Calculated properties

We ran r²SCAN+rVV10 on K16LiV8Mn7H48 (space group Fm-3m) and found that its net moment is 0.6 μB per atom.
When Cd3HgTe5Tl2 (space group Cm) is calculated with r²SCAN+rVV10, the net moment is 0.0 μB per atom.
We ran r2SCAN on Fe2Hf (space group I4/mmm) and found that its net moment is 0.0 μB per atom. Experiment gives Fe2Hf (Fd-3m) a saturation moment per atom of 1.12 μB (4.2 K, saturation magnetization).
When CaF5Tl (space group C2/c) is calculated with r²SCAN+rVV10, the net moment is 0.0 μB per atom.
We ran r2SCAN on MoGaB (space group P-6m2) and found that its net moment is 0.0 μB per atom.
When SiTa4 (space group Pbcm) is calculated with r2SCAN, the net moment is 0.0 μB per atom.
When AgScSe5Zn3 (space group P3m1) is calculated with r²SCAN+rVV10, the net moment is 0.0 μB per atom.
When ordered Hf1.5Ti0.5N (space group Amm2) is calculated with r2SCAN, the net moment is 0.0 μB per atom.
We ran r²SCAN+rVV10 on CdMn4Se5 (space group Cmcm) and found that its net moment is 0.0 μB per atom.
When Fe2SiO4 (space group I-42d) is calculated with r²SCAN+U, the net moment is 0.0 μB per atom.
We ran r2SCAN on AlCaSn5 (space group R3m) and found that its net moment is 0.0 μB per atom.
We ran r²SCAN+rVV10 on MoO7SbY (space group P2_1/m) and found that its net moment is 0.0 μB per atom.
When Fe7Mo2Ti4 (space group R-3m) is calculated with r2SCAN, the net moment is 0.8 μB per atom.
When Al2B (space group P-3m1) is calculated with r2SCAN, the net moment is 0.0 μB per atom.
We ran r²SCAN+U on BaF7LaMn (space group P-1) (remark: the magnetic order is undecided) and found that its net moment is 0.5 μB per atom.
We ran r2SCAN on In2NbO3 (space group P-3) and found that its net moment is 0.0 μB per atom.
We ran r2SCAN on Rb6Te14Ti7 (space group R3) (remark: the magnetic order is undecided) and found that its net moment is 0.2 μB per atom.
When Bi2Cu2Se5 (space group R-3m) is calculated with r²SCAN+rVV10, the net moment is 0.0 μB per atom.
We ran r2SCAN on LuO6Sc3 (space group I2_12_12_1) and found that its net moment is 0.0 μB per atom.
When AgMg2(PO4)2 (space group I4cm) is calculated with HSE06, the net moment is 0.0 μB per atom.
We ran r²SCAN+rVV10 on S7Te (space group P2_1/c) and found that its net moment is 0.0 μB per atom.
We ran r2SCAN on CoPd4Zn3 (space group I4/mmm) (remark: the magnetic order is undecided) and found that its net moment is 0.3 μB per atom.
When BiCl8Sb (space group P2_1/c) is calculated with rev-vdW-DF2, the net moment is 0.0 μB per atom.
We ran HSE06 on FeK4Te3 (space group P2_1/m) and found that its net moment is 0.0 μB per atom.